DFT (r2SCAN) predicts that F on the O site in lanthanum titanium oxide LaTiO₃ in No. 167 (site fraction 1/18) has a N(E) within ~0.4 eV of EF of 0.562 states/eV per atom.

DFT (PBEsol) predicts that As on the Ge site in ordered Sn₀.₁₂₅Ge₀.₁₂₅Si₀.₇₅ in No. 156 (site fraction 1/4) has an energy of substitution of 0.35 eV.

hybrid DFT (HSE06) gives a neutral La interstitial in La6Al2O in Fm-3m (36-atom cell, from the pure elements) (remark: doubtful: it includes the strain energy of another functional's geometry) an energy of formation of 1.86 eV.

DFT (PBEsol) predicts that the lanthanum platinum gallium germanide La₂Pt₂Ga₃Ge₃ in No. 5 has a N(E) within ~0.4 eV of EF of 0.298 states/eV per atom and a mixing energy relative to LaPtGa₃ and LaPtGe₃ in the I4mm structure of -24.31 meV/atom.

hybrid DFT (HSE06) gives the (100) surface of CsAuSe3 in C2/c (9.1 Å film) a computed Eg of 2.19 eV.

DFT (r2SCAN) predicts that In on the Pd site in K₂PdF₃Cl in No. 38 (site fraction 1/4) has a total magnetic moment per cell of 1 μ_B and a highest spin moment of any atom of 0.760 μ_B.

r2SCAN+SOC predicts that the (100) surface of Ta3W2Mo in P2/m (8.4 Å film) has an E_vac − EF of 3.91 eV.

DFT (r2SCAN) predicts that a neutral C monovacancy in Si₅C in No. 10 (48-atom supercell) has a N(E) within ~0.4 eV of EF of 0.147 states/eV per atom.

r2SCAN+SOC gives a neutral Ru antisite on the Cu site (site 1 of 8) in intermetallic RuCu₈Al₃ in No. 156 (36-atom supercell) a N(E) within ~0.4 eV of EF of 0.381 states/eV per atom.

hybrid DFT (HSE06) gives a (100) slab of tetragonal double perovskite Ba₂YTaO₆ (8.9 Å thin film) a mean nearest-neighbor separation of 2.098 Å, a film thickness (nucleus to nucleus) of 8.101 Å and a shortest nearest-neighbor distance of 1.846 Å.

r2SCAN+D3(BJ) gives a freestanding sheet of vanadium tin selenide VSn₂Se₆ in No. 12 (1-layer) a N(E) within ~0.2 eV of EF of 0.237 states/eV per atom, an electron spin polarization in an energy window around EF of 86.75 % and a highest spin moment of any atom of 1.285 μ_B.

r2SCAN0 predicts that P on the O site (site 3 of 4) in barium zinc oxide Ba₂ZnO₃ in No. 15 (site fraction 1/12) has a computed energy gap between occupied and unoccupied states of 2.191 eV, a total magnetic moment per cell of 1 μ_B and a highest spin moment of any atom of 0.356 μ_B.

r2SCAN+rVV10+SOC predicts that In on the Si site in strontium palladium gallium silicide SrPd₂GaSi in No. 129 (site fraction 1/8) (remark: doubtful: it includes the strain energy of another functional's geometry) has an energy of substitution of 0.11 eV.

optB86b-vdW gives a (001) slab of intermetallic ScAu₄ in No. 87 (8.1 Å thin film) (remark: doubtful: it includes the strain energy of another functional's geometry) a specific surface energy of 1.63 J/m^2.

DFT (PBEsol) predicts that a (010) slab of YScMn₂CSi₂ in No. 8 (3.7 Å thin film) (remark: doubtful: this method may have relaxed the cell to another structure than the given one) has a net spin moment of 0.54 μB per atom.

r2SCAN+SOC gives a neutral Ga antisite on the Pd site in intermetallic RuPdGa₂ in No. 225 (32-atom supercell) a N(E) within ~0.4 eV of EF of 0.462 states/eV per atom.

hybrid DFT (HSE06) predicts that Pb substituting for Mg in SrMgAu5 in I-4m2 (1 in 4) has an energy of substitution of 1.24 eV.

hybrid DFT (HSE06) gives intermetallic NbMo₂Al₈ in No. 12 (remark: doubtful: it includes the strain energy of another functional's geometry) a heat of formation of -0.40 eV per atom.

SevenNet-0 (machine-learned potential) predicts that In₃AlP₂As₂ in No. 42 has a volume of 26.2 Å³ per atom.

DFT (PBEsol) predicts that a (100) slab of Ba₂Mn₃As₂O₂ in No. 139 (7.8 Å thin film) (remark: not the ground state) has a specific surface energy of 1.01 J/m^2.

Experimentally, Sr3SiO (Pnma) has a volume of 25.54 Å³/atom (diffraction). MS1 predicts that Sr3SiO in Imma has a volume of 26.1 Å³ per atom.

hybrid DFT (HSE06) predicts that the iron copper oxide FeCuO in No. 129 (remark: not the ground state) has a net spin moment of 1.34 μB per atom.

SevenNet-0 (machine-learned potential) predicts that intermetallic Ir₃Co₄ in No. 139 has a volume of 12.6 Å³ per atom.

HSE12 gives the (10-10) surface of PdNiF6 in R-3 (5.7 Å film) an E_vac − E_CBM of 8.17 eV.

DFT (PBEsol) gives a (112̄0)-cut slab of platinum iron oxide PtFeO₂ (thickness t ≈ 8 Å (ordered-cell indices), Cr substitution at the outermost Fe sites) a N(E) within ~0.2 eV of EF of 0.780 states/eV per atom, an electron spin polarization in an energy window around EF of -37.32 % and a highest spin moment of any atom of 2.229 μ_B.

r2SCAN+rVV10 gives a neutral Ni monovacancy (next to 6 Ir and 6 Ni) in intermetallic Ir₄Ni₅ in No. 139 (27-atom cell, Ni-rich growth conditions) an energy of formation of 1.64 eV.

r2SCAN+SOC gives the (110) surface of SrSb2 in P21/m (6.4 Å film) a VBM depth below vacuum of 4.26 eV.

DFT (r2SCAN) gives intermetallic Co₂Ni₃Cu in No. 164 a computed Eg of 0.00 eV.

DFT (r2SCAN) predicts that a (112̄0) slab of strontium indium tin oxide SrIn₂SnO₆ in No. 148 (11.1 Å thin film) has an E_vac − E_CBM of 4.37 eV.

DFT (PBEsol) predicts that a (001) slab of iron boride Fe₄B₃ in No. 15 (7.4 Å thin film) has a mean nearest-neighbor separation of 1.919 Å, a film thickness (nucleus to nucleus) of 6.386 Å and a shortest nearest-neighbor distance of 1.798 Å.

PET-OMAD-S (machine-learned potential) gives a neutral Si-on-Ge antisite (next to 2 Si and 2 Sn) in SnGe2Si7 in Imm2 (50-atom cell, from the pure elements) an energy of formation of 0.06 eV.

r2SCAN+SOC predicts that Sn substituting for Nb (site 1 of 4) in Nb6WIr in Amm2 (1 in 24) has a N(E) within ~0.4 eV of EF of 0.634 states/eV per atom.